DFT results

DyBe2Si2 (space group I4/mmm) by r2SCAN meta-GGA → ΔEf -0.3 eV per atom
ZrOsGe (space group P-62m) by r2SCAN meta-GGA → ρ_calc 11.80 g/cm^3, cohesive energy 6.58 eV per atom, total DOS at the Fermi energy 0.444 per eV per atom
Hf₉Pb₂C₈ (space group R3̄m) by r2SCAN+rVV10 → volume per atom 15 Å^3/atom
SmSI-type HfNCl by HSE06 hybrid DFT → theoretical band gap 3.2 eV; vs experimental value: band gap 3.5 eV (β, indirect, approximate)
Y₂ScO₃Cl₃ (space group C2/m) by r2SCAN meta-GGA → ΔEf -3.4 eV per atom
NV⁻ in 3C-SiC with side Ge+Ge+Ge at (−2, −2, 0)% strain by our DFT code (PBE) → zero-phonon line 1.392 eV, S (Huang-Rhys factor) 1.59, Stark difference dipole along z 1.73 D
langasite-type Ca₃Ga₃TaSi₂O₁₄ by r2SCAN meta-GGA → volume per atom 12 Å^3/atom; vs experimental value: volume 12.34 Å³/atom (293 K, diffraction)
crystal of MoSe₂ grown at anion share 0.7 and a temperature of 1100 °C, with arsenic doping of 10^15.8 per cm³ by VASP (PBEsol with hybrid band edges) → common logarithm of the number of holes per cubic centimeter 15.36, dopant chemical potential relative to saturation -0.942 eV
PbSb2O6-type SrSb₂O₆ (space group P3̄1m) by r2SCAN+rVV10 → theoretical band gap 3.7 eV; vs experimental value: band gap 5.0 eV (powder, optical)
Li–O in Al20Ga16N36 by HSE06 with charge correction, and PBE+U band edges corrected to HSE06 → defect energy level relative to the valence band maximum 1.130 eV
ThCuP₂ (space group P4/nmm) by r2SCAN meta-GGA → magnetic moment 0.0 μB per atom
alpha-Li₃AlH₆ by r2SCAN meta-GGA → ρ_calc 1.03 g/cm^3, decomposition energy (negative if stable) -31 meV atom⁻¹, cohesive energy 2.57 eV per atom; vs experimental value: density 1.02 g/cm³
CsGaF₄ (space group P4/mmm) by NEVPT2 → position of the Cr³⁺ ⁴T_2 absorption band 1.77 eV, E(⁴T_1(F)) of Cr³⁺ 2.92 eV
Rb₂Sn₂O₃ (space group C2/m) by r2SCAN meta-GGA → volume per atom 23 Å^3/atom; vs experimental value: Rb2Sn2O3 (R-3m): volume 23.07 Å³/atom (diffraction)
BaNi4Ge (space group Cmmm) by r2SCAN meta-GGA → volume per atom 15 Å^3/atom
CsRh2SbAs (space group I4mm) by GGA-PBE → ΔEf -0.6 eV per atom
TlNbOBr₄ (space group C2), (1 0 0) slab by HSE06, with the vacuum from r2SCAN+rVV10 → ionization potential from the HSE06 hybrid functional 7.04 eV, depth of the HSE06 conduction band edge below the vacuum level at the most stable surface 5.26 eV
NpO₃F (space group Immm) by r2SCAN meta-GGA → ρ_calc 6.55 g/cm^3, decomposition energy (negative if stable) 89 meV atom⁻¹, cohesive energy 5.49 eV per atom
Cs₂KBiF₆ (space group R3̄) by r2SCAN meta-GGA → volume per atom 22 Å^3/atom; vs experimental value: Cs2KBiF6 (Fm-3m): volume 21.83 Å³/atom (diffraction)
Nb3BrCl6 (space group I4/mmm) by r2SCAN+rVV10 → volume per atom 25 Å^3/atom
Zr₂Ir₂In (space group P4/mbm) by r2SCAN meta-GGA → ΔEf -0.8 eV per atom
ThIrIn (space group P-62m) by r2SCAN meta-GGA → ΔEf -0.9 eV per atom
ThSnI₆ (space group P2₁/m) by r2SCAN+rVV10 → ΔEf -1.1 eV per atom
Al₂V₂Re₂O₁₅ (space group R3̄m) by r2SCAN meta-GGA → magnetic moment 0.0 μB per atom